{"compound": "SrMn2V2O8", "space_group": "R-3", "method": "PBE+U", "cell parameter a [angstrom]": 5.254, "cell parameter along the c axis [angstrom]": 21.52}
{"compound": "rhombohedral Ho₂Co₆Zn₉Ge₂", "space_group": "R3̄m, No. 166", "method": "DFT (PBE)", "cell parameter a [angstrom]": 8.770, "cell parameter along the c axis [angstrom]": 12.68}
{"compound": "Ga3As2Sb", "space_group": "P3m1", "system": "+1% biaxial strain in the (0001) plane", "method": "DFT (PBE)", "cell parameter a [angstrom]": 4.223, "cell parameter along the c axis [angstrom]": 20.39, "mass per unit volume [g/cm³]": 5.071, "mean nearest-neighbour distance [angstrom]": 2.524, "minimum first-shell distance around Sb [angstrom]": 2.629, "longest Sb bond length in the first coordination shell [angstrom]": 2.692}
{"compound": "orthorhombic HfTi₃O₈", "space_group": "Immm, No. 71", "system": "+3.6% biaxial strain in the (001) plane", "method": "DFT (r2SCAN)", "cell parameter a [angstrom]": 6.272, "lattice parameter b [angstrom]": 6.797, "cell parameter along the c axis [angstrom]": 6.531, "mass per unit volume [g/cm³]": 5.369, "mean nearest-neighbour distance [angstrom]": 2.003, "minimum first-shell distance around Ti [angstrom]": 1.980}
{"compound": "PtCoGeSi", "space_group": "Pmc21", "system": "-4.5% uniaxial strain along [100]", "method": "DFT (PBE)", "cell parameter a [angstrom]": 3.319, "lattice parameter b [angstrom]": 6.216, "cell parameter along the c axis [angstrom]": 5.487, "mass per unit volume [g/cm³]": 10.41, "mean nearest-neighbour distance [angstrom]": 2.330, "minimum first-shell distance around Ge [angstrom]": 2.364}
{"compound": "rhombohedral B₆O", "space_group": "R3̄m, No. 166", "system": "+1.6% uniaxial strain along [1-100]", "method": "DFT (PBEsol)", "cell parameter a [angstrom]": 5.431, "cell parameter along the c axis [angstrom]": 12.24, "mass per unit volume [g/cm³]": 2.602, "mean nearest-neighbour distance [angstrom]": 1.581, "minimum first-shell distance around O [angstrom]": 1.493, "longest O bond length in the first coordination shell [angstrom]": 1.504, "measured": "unstrained B6O (B4C type, R-3m): density 2.65 g/cm³ (powder, calculated from cell for B12O2, X-ray density); unstrained B6O (rhombohedral, alpha-boron related, R-3m): a = 5.385, c = 12.32 Å (hexagonal setting, powder X-ray diffraction)"}
{"compound": "tetragonal Hf₂N", "space_group": "P4₂/mnm, No. 136", "system": "at 8 GPa", "method": "DFT (r2SCAN)", "cell parameter a [angstrom]": 5.249, "cell parameter along the c axis [angstrom]": 3.205, "mass per unit volume [g/cm³]": 13.95, "mean nearest-neighbour distance [angstrom]": 2.191, "minimum first-shell distance around Hf [angstrom]": 2.191, "longest Hf bond length in the first coordination shell [angstrom]": 2.209}
{"compound": "hexagonal Au₂In", "space_group": "P6₃/mmc, No. 194", "method": "DFT (PBEsol)", "cell parameter a [angstrom]": 4.748, "cell parameter along the c axis [angstrom]": 5.685, "mass per unit volume [g/cm³]": 15.22, "mean nearest-neighbour distance [angstrom]": 2.775}
{"compound": "tetragonal YInSnMoS₈", "space_group": "I4̄m2, No. 119", "system": "at 1.5 GPa", "method": "DFT (PBEsol)", "cell parameter a [angstrom]": 8.583, "cell parameter along the c axis [angstrom]": 7.852, "mass per unit volume [g/cm³]": 3.874, "mean nearest-neighbour distance [angstrom]": 2.344, "minimum first-shell distance around Mo [angstrom]": 2.160, "longest Mo bond length in the first coordination shell [angstrom]": 2.160}
{"compound": "rhombohedral Ga₃PO₇", "space_group": "R3m, No. 160", "system": "+1% biaxial strain in the (0001) plane", "method": "DFT (PBE)", "cell parameter a [angstrom]": 8.105, "cell parameter along the c axis [angstrom]": 6.760, "mass per unit volume [g/cm³]": 4.561, "mean nearest-neighbour distance [angstrom]": 1.738, "minimum first-shell distance around O [angstrom]": 1.530, "longest O bond length in the first coordination shell [angstrom]": 1.925, "measured": "unstrained Ga3PO7 (R3m): a = 7.897, c = 6.757 Å (single crystal, 293 K, single-crystal X-ray diffraction), density 4.807 g/cm³ (single crystal, 293 K, X-ray density, single-crystal XRD)"}
{"compound": "wurtzite InAs", "system": "-1% biaxial strain in the (0001) plane", "method": "DFT (PBEsol)", "cell parameter a [angstrom]": 4.256, "cell parameter along the c axis [angstrom]": 7.103, "mass per unit volume [g/cm³]": 5.657, "mean nearest-neighbour distance [angstrom]": 2.621, "minimum first-shell distance around In [angstrom]": 2.621, "longest In bond length in the first coordination shell [angstrom]": 2.639, "measured": "unstrained InAs (cubic, F-43m): density 5.667 g/cm³ (300 K); unstrained InAs (wurtzite, P63mc): a = 4.274 Å"}
{"compound": "RuCoNiSi6", "space_group": "I4mm", "method": "DFT (PBE)", "cell parameter a [angstrom]": 3.826, "cell parameter along the c axis [angstrom]": 16.89, "mass per unit volume [g/cm³]": 5.201, "mean nearest-neighbour distance [angstrom]": 2.344}